First-principles data

| compound | space group | theory | remark | volume per atom [Å³ per atom] | experiment |
|---|---|---|---|---|---|
| InAlBSb3 | #8 | r2SCAN meta-GGA | - | 27.1 | - |
| HfNiGe | P63mc | SevenNet-0 (machine-learned potential) | - | 15.7 | - |
| Y8Co3CuS4 | Cm | r2SCAN meta-GGA | - | 21.0 | - |
| Hf3ZrCo4Zn2 | #5 | GGA-PBEsol | doubtful: it relaxed to a cell whose proportions differ from the given one's by over 8% | 15.0 | - |
| CaLa2Te3 | #164 | r2SCAN meta-GGA | - | 33.7 | - |
| delafossite SmCuO2 | - | r2SCAN meta-GGA | - | 16.5 | volume = 16.51 Å³/atom (diffraction) |
| AgSnCrSe3 | #63 | r2SCAN meta-GGA | - | 23.7 | - |
| Ir4CuNi3 | #42 | GGA-PBEsol | - | 12.6 | - |